We ran GGA-PBEsol on In₂AgAuAs₄ (P-1) and found that its cell volume per atom is 21.6 Å³ per atom.
When SrAu2AgGe (Imm2) is calculated with r2SCAN+D3(BJ)-ATM, the cell volume per atom is 21.8 Å³ per atom.
Experimentally, Ba2SnO4 (I4/mmm) has a volume of 16.17 Å³/atom (diffraction). When Ruddlesden-Popper Ba₂SnO₄ (I4/mmm) is calculated with SevenNet-0 (machine-learned potential), the cell volume per atom is 17.1 Å³ per atom.
In the lab, TaGe2 (P6422) shows a volume of 15.79 Å³/atom (diffraction). We ran r²SCAN on C40 TaGe₂ and found that its cell volume per atom is 16.0 Å³ per atom.
We ran EAM (force field) on Ta₄Cu₃ (P6/mmm) and found that its cell volume per atom is 15.4 Å³ per atom.
When CuAg6Pd5Sn4 (Fmm2) is calculated with SevenNet-0 (machine-learned potential), the cell volume per atom is 17.6 Å³ per atom.
We ran HSE on Cd₃Zn₂S₂Te₃ (R3m) and found that its cell volume per atom is 28.8 Å³ per atom.
We ran BEEF-vdW on Pt₂Co₄NiAl₇ (Pm) and found that its cell volume per atom is 12.7 Å³ per atom.
When Ca₂H₃F (Pmc2₁) is calculated with r²SCAN, the cell volume per atom is 12.3 Å³ per atom.
We ran r²SCAN on Ba₄Sr₄Cu₃AgSb₄ (P-43m) and found that its cell volume per atom is 33.0 Å³ per atom.
When Hg₈SeS₃Te₄ (C2) is calculated with optPBE-vdW, the cell volume per atom is 32.6 Å³ per atom.
We ran PET-MAD-S 1.6 (machine-learned potential) on YRh₂Zn₂ (P4/mbm) and found that its cell volume per atom is 15.9 Å³ per atom.
When TlCl3 (C2/m) is calculated with rev-vdW-DF2, the cell volume per atom is 28.0 Å³ per atom.
We ran DFT-LDA on Na₂LaSbTe₂S₂ (P2/m) and found that its cell volume per atom is 27.7 Å³ per atom.
We ran r2SCAN+rVV10 on Ni2CuAl4 (R3m) and found that its cell volume per atom is 13.1 Å³ per atom.
When AgCu₂AsSe₄ (Fmm2) is calculated with PET-OMat-S (machine-learned potential), the cell volume per atom is 23.5 Å³ per atom.
We ran r²SCAN on Sr₈SnPbO₁₂ (R-3) and found that its cell volume per atom is 15.8 Å³ per atom.
When Mg₃Tl₂Ga₃ (C2/m) is calculated with MACE-MPA-0 (machine-learned potential), the cell volume per atom is 22.5 Å³ per atom.
When YWAs₃ (P2₁/m) is calculated with r²SCAN, the cell volume per atom is 30.1 Å³ per atom.
We ran mBEEF on MgHgTe₂ (Pmn2₁) and found that its cell volume per atom is 34.2 Å³ per atom.
We ran PET-OMAD-S (machine-learned potential) on CaAg₂SiS₄ (I222) and found that its cell volume per atom is 20.4 Å³ per atom.
Experimentally, Au (P63/mmc) has a volume of 17.77 Å³/atom (diffraction). When hcp Au (P6₃/mmc) is calculated with GGA-PBEsol, the cell volume per atom is 17.0 Å³ per atom.
We ran GGA-PBEsol on NiAl₂Ru₂ (P4/m) and found that its cell volume per atom is 12.7 Å³ per atom.
When TiRhGe (P6₃/mmc) is calculated with PET-OMAD-S (machine-learned potential), the cell volume per atom is 14.3 Å³ per atom.
When Hf2Te3 (R-3) is calculated with GGA-PBEsol, the cell volume per atom is 26.7 Å³ per atom.
We ran vdW-DF3-opt1 on Ba₃MoO₆ (R-3) and found that its cell volume per atom is 18.2 Å³ per atom.
We ran r²SCAN on Ti₄VPd₃ (P4/mmm) and found that its cell volume per atom is 15.3 Å³ per atom.
When MoAs (P-6m2) is calculated with r²SCAN, the cell volume per atom is 16.2 Å³ per atom.
We ran MACE-MPA-0 (machine-learned potential) on In3Au2Sb3P2 (C2/m) and found that its cell volume per atom is 23.8 Å³ per atom.
When Tl₂MnSnCl₆ (R-3) is calculated with GGA-PBEsol (remark: not the ground state), the cell volume per atom is 27.5 Å³ per atom.
We ran r2SCAN+D3(BJ)-ATM on V5Al3 (I4/mmm) and found that its cell volume per atom is 13.8 Å³ per atom.
When TiRu2NiAlSi (I4mm) is calculated with PET-OMat-S (machine-learned potential), the cell volume per atom is 13.2 Å³ per atom.